Simulation summary

At the revPBE level, MnFe2Al in R-3m (+2% biaxial strain in the (11-20) plane) shows a maximum atom-resolved spin moment of 2.142 μB.
According to SevenNet-l3i5 (machine-learned potential), MgCdZnS3 in P3m1 (remark: without LO-TO splitting) has a highest Γ-point phonon frequency of 350 cm^-1.
According to GGA-PBEsol, ordered Mg0.625Cd0.375Se in P222 has a V/N of 26.9 Å³ per atom.
According to PET-OMat-S (machine-learned potential), TaNiGe2Si2 in F222 (remark: without LO-TO splitting) has a highest Γ-point phonon frequency of 317 cm^-1.
At the MACE-MPA-0 (machine-learned potential) level, Mg2CdZnTe4 in R3m shows a formation energy per atom of -0.69 eV atom⁻¹.
According to PW91, rutile TiO2 in P42/mnm (-3% biaxial strain in the (001) plane) has a computed bandgap of 1.82 eV. As measured, unstrained TiO2 (rutile, P42/mnm) has a band gap of 3.0 eV (direct).
According to SCAN, MgAl2S2Se2 in I41md (+3.6% biaxial strain in the (001) plane) has a computed bandgap of 1.86 eV.
According to RPBE, In4Sn3Pb in I-42m has a formation energy per atom of 0.08 eV atom⁻¹.
At the GGA-PBE level, ordered Sn0.75Si0.25O2 in R-3 (+1% uniaxial strain along [11-20]) (remark: doubtful) shows a directional harmonic mean hole mass ⟨1/mh*⟩⁻¹ of 2.260 m_0.
At the r2SCAN+rVV10 level, Ga3AlP3As in Cm (+1.5% uniaxial strain along [010]) shows a directional harmonic mean hole mass ⟨1/mh*⟩⁻¹ of 0.227 m_0.
At the GGA-PBEsol level, W2ZrSi2 in I4/mmm (on the lattice of Co2ZrSi2) shows a near-Fermi-level density of states (DOS, window half-width ≈ 0.2 eV) of 0.743 states/eV per atom.
According to PBE+U, an ultrathin sheet of MoO2 has a CBM depth below vacuum of 5.75 eV.
At the r²SCAN level, TiTa2NbC4 in C2/m (-1% uniaxial strain along [100]) shows a computed bandgap of 0.00 eV.
At the vdW-DF-cx level, Sb2Se2Te in R3m (on the lattice of Ga2Se2Te) shows a near-Fermi-level density of states (DOS, window half-width ≈ 0.2 eV) of 0.191 states/eV per atom.
According to AM05, an ultrathin sheet of NbWS4 has a near-Fermi-level density of states (DOS, window half-width ≈ 0.2 eV) of 0.456 states/eV per atom.
According to GGA-PBE, B2 CuZr (remark: doubtful) has a net spin moment of 0.10 Bohr magnetons per atom.
At the r²SCAN level, ordered GaAs0.875P0.125 in P3m1 (-2.4% biaxial strain in the (0001) plane) shows a strain energy Es of 15.41 meV/atom and an average in-plane stress (tensile positive) of -4.786 GPa.
At the GGA-PBE level, CdHgSSe in R3m (-1.5% uniaxial strain along [0001]) shows a V/N of 28.2 Å³ per atom.
According to GFN1-xTB (tight binding), NbMoS3Se in P3m1 has a V/N of 17.3 Å³ per atom.
According to PBE+D3(BJ), alpha-BeBr2 (-3.6% uniaxial strain along [001]) has a cell parameter a of 5.519 Å, a b-axis lattice constant of 10.58 Å, a c lattice constant of 5.301 Å, a D_calc of 3.622 g/cm3, a mean nearest-neighbour distance of 2.180 Å and a smallest first-neighbour distance of beryllium of 2.180 Å. In the lab, BeBr2 (Ibam) shows a = 5.569, b = 10.405, c = 5.543 Å (diffraction, on the paper's own axes). In the lab, unstrained BeBr2 (orthorhombic, Ibam) shows a density of 3.465 g/cm³ (298 K).
At the PET-OMat-S (machine-learned potential) level, TaMo3N2 in C2/m shows a G_Hill of 108.3 GPa, a VRH Young's modulus of 286.7 GPa, a Hill-averaged Poisson ratio of 0.323, a longitudinal sound speed in the polycrystalline material of 6.137 km s⁻¹, a shear sound speed (polycrystalline) of 3.136 km s⁻¹ and a Debye temperature from elastic constants of 451.0 K.
According to MACE-MPA-0 (machine-learned potential), CrMnSe2 in Imm2 has a bulk elastic modulus of 57 GPa.
At the PET-OMAD-S (machine-learned potential) level, YSc2N3 in Immm shows a G_Hill of 140.9 GPa, a VRH Young's modulus of 338.3 GPa, a Hill-averaged Poisson ratio of 0.200, a longitudinal sound speed in the polycrystalline material of 8.666 km s⁻¹, a shear sound speed (polycrystalline) of 5.307 km s⁻¹ and a Debye temperature from elastic constants of 757.5 K.
At the GGA-PBE level, TiNbC2 in P4/mmm shows a C13 of 109.8 GPa, a C33 of 633.3 GPa, a C44 of 185.9 GPa, a polarization-averaged intraband plasma energy of 5.864 eV, a free-carrier plasma energy in the ab plane of 5.799 eV and an intraband plasma energy for polarisation parallel to the c axis of 5.993 eV.